{"compound": "monoclinic LiTa3O8", "space_group": "Cm, no. 8", "method": "SevenNet-0 (machine-learned potential)", "volume [Å³ per atom]": 13.8, "lab value": "LiTa3O8 (C2/c): volume 11.41 Å³/atom (diffraction)"}